Calculated properties

At the the Bethe-Salpeter equation (on r²SCAN's bands) level, tetragonal BiF5 (I4/m, #87) shows a total oscillator strength of the first bright exciton of 0.48 per nm³, a height of the lowest singlet exciton above the lowest triplet of 432.5 meV, a best-polarised oscillator strength of the first bright exciton of 0.7 per nm³, a binding energy of the lowest singlet exciton by the Bethe-Salpeter equation of 2.483 eV and a height of the first bright exciton above the lowest singlet of 545 meV.
According to DFT (r2SCAN), BaRh2 (Fd-3m) has a density of 9.39 g/cm³, a cohesive energy of 4.46 eV/atom and a states at Fermi level of 0.805 per eV per atom.
According to hybrid DFT (HSE06), trigonal Rb2LiSc(BO3)2 (P-3m1, #164) (remark: without LO-TO splitting) has a top optical phonon of 1176 cm⁻¹.
At the r²SCAN+rVV10, from the Fermi surface level, AcCu2Si2 (I4/mmm) shows a mean plasma frequency of 5.09 eV.
At the DFT (r2SCAN) level, B2 VMn shows a volume of 13.2 Å³ per atom. In experiments on it, the volume is 12.19 Å³/atom (diffraction).
At the r²SCAN+rVV10 level, HfNI (Pmmn) shows a volume of 23.7 Å³ per atom.
At the r²SCAN+rVV10 level, LaPaN2Se (Cm) shows a net moment of 0.00 μB per atom.
According to r²SCAN+rVV10, Cs2Te2S (P21) has a lowest optical vibration at Γ of 30 cm⁻¹ and a highest vibration at Γ, with the longitudinal shift of 329 cm⁻¹.
According to DFT (r2SCAN), tetragonal Zn2HfO(PO4)2 (I4cm, #108) has an energy of formation of -2.46 eV per atom.
According to hybrid DFT (HSE06), tetragonal CuAlSi2P4 (I-4, #82) has a net moment of 0.00 μB per atom.
According to r²SCAN+D4 with independent particles and r²SCAN+D4's gap, where absorption reaches 1 per μm, trigonal LaLuCCl2 (P3m1, #156) has a photon energy at which absorption reaches 1 per μm of 1.12 eV.
At the an independent-particle absorption spectrum (r²SCAN+rVV10, shifted to HSE06's gap) level, triclinic In2Sn17 (P1, #1) shows a birefringence at 589 nm of 0.326, a refractive index at 589 nm of 4.61 and a calculated height of the onset of absorption above the band gap of 0.15 eV.